Compound  Symmetry  System  Method  Remark  Top optical phonon [cm-1]  experiment
MoAlB4  P6/mmm  -2.4% uniaxial strain along [1-100], other dimensions held  HSE06  without LO-TO splitting  974  -
ordered In0.4Al0.6P  I-4m2  at 2 GPa  PBEsol  without LO-TO splitting  451  -
GaSiIO6  P312  -  r²SCAN  without LO-TO splitting  711  -
titanium monoarsenide  P-6m2  -  LDA  without LO-TO splitting  288  -
Cs2RbTlPd2S4  Cm  +1.12% shear strain between [001] and [010]  r²SCAN  without LO-TO splitting  315  -
Sc4In2GaN7  R3m  -  PET-MAD-S 1.6+D3(BJ) (machine-learned potential)  without LO-TO splitting  683  -
lithium hexachlorohafnate  R-3  -  SevenNet-l3i5+D3(BJ) (machine-learned potential)  without LO-TO splitting  322  -
titanium(III) phosphide  P-6m2  -  MACE-MPA-0 (machine-learned potential)  without LO-TO splitting  266  -
PtAl4  I4/mmm  -  PET-OMAD-S (machine-learned potential)  without LO-TO splitting  310  -
LuScTe  P4/nmm  -  MACE-MPA-0 (machine-learned potential)  without LO-TO splitting  230  -
Sr2Bi2O7  Imma  -2.4% uniaxial strain along [001], other dimensions held  PBEsol  without LO-TO splitting  669  -
ordered In0.25Ga0.5Al0.25Sb  P-42m  +1% biaxial strain in the (001) plane  HSE06  without LO-TO splitting  308  -
SrLaIr  Cmcm  on the lattice of SrLaCo  r²SCAN  without LO-TO splitting  117  -
AlBNAs  Pmm2  -  PBEsol  without LO-TO splitting  868  -
HfPt  Pmma  -  PBEsol  without LO-TO splitting  152  -
hexagonal delafossite ScCuO2  -  at 5 GPa  r²SCAN  without LO-TO splitting  778  -
HfTi3Mo2Pt2  I4mm  +2.4% biaxial strain in the (110) plane  HSE06  without LO-TO splitting  283  -
HfSn4S3Se7  P3m1  -  rVV10  without LO-TO splitting  297  -
PdGe2  Pnnm  -  HSE12s  without LO-TO splitting  243  -
monteponite (cadmium monoxide)  -  -2.25% biaxial strain in the (110) plane  optB88-vdW  without LO-TO splitting  312  unstrained CdO (rocksalt, Fm-3m): highest zone-centre phonon 262 cm⁻¹ (infrared measurements)
BaSr2In  I4/mmm  -  HSE06  without LO-TO splitting  103  -
GeZr2O6  Cm  -  SevenNet-l3i5 (machine-learned potential)  without LO-TO splitting  730  -
ordered Hf0.5Ti0.5Pd2Al  P-6m2  -  PBEsol  without LO-TO splitting  337  -
ordered Mg0.25Hg0.5Zn0.25S  P3m1  -  r²SCAN  without LO-TO splitting  367  -
ordered Sn0.375Ge0.625  P-43m  -  HSE06  without LO-TO splitting  256  -
CdZn2In2O6  R3m  at 10 GPa  HSE06  without LO-TO splitting  737  -
huanzalaite (magnesium wolframate)  -  -  PET-OMAD-S (machine-learned potential)  without LO-TO splitting  896  highest zone-centre phonon 916.8 cm⁻¹ (wolframite, 298 K, highest Raman-active mode, Ag; infrared modes not listed, Raman spectroscopy)
ordered PbS0.5Te0.5  R-3m  at 2 GPa  LDA  without LO-TO splitting  177  -
TiCuAg  I4mm  -  HSE06  without LO-TO splitting  244  -
LiPbF3  R3m  -  PBEsol  without LO-TO splitting  423  -
ordered Zn0.5Hg0.5Se  P3m1  -  Stillinger-Weber (force field)  without LO-TO splitting  321  -
KLiCdS2  P3m1  -  PBEsol  without LO-TO splitting  345  -